monoclinic Ca3 Hf1 N6 Zr2 in C2/m, germanium at the nitrogen position (next to 3 Ca, 2 Hf and 1 Zr), site fraction 1/18 by PBEsol → calculated widest gap near the Fermi level 0.314 eV, calculated gap between filled and empty levels 0.000 eV
monoclinic Al3 As5 In4 P2 in Cm, germanium at the phosphorus position (next to 4 In), site fraction 1/6 by HSE06 → calculated widest gap near the Fermi level 0.971 eV, calculated gap between filled and empty levels 0.000 eV
GaAlO3 in Cm by HSE06 → calculated widest gap near the Fermi level 4.788 eV, calculated gap between filled and empty levels 4.788 eV; vs measured: GaAlO3 (alloy, R-3c): band gap 6.45 eV (film, XPS energy-loss onset)
monoclinic O6 Sr2 Te1 Zn1 in C2/m, silver at the zinc position, site fraction 1/4 by HISS (remark: doubtful) → calculated widest gap near the Fermi level 2.801 eV; vs measured: undoped O6 Sr2 Te1 Zn1 (C2/m): band gap 4.14 eV (powder, 298 K, diffuse reflectance)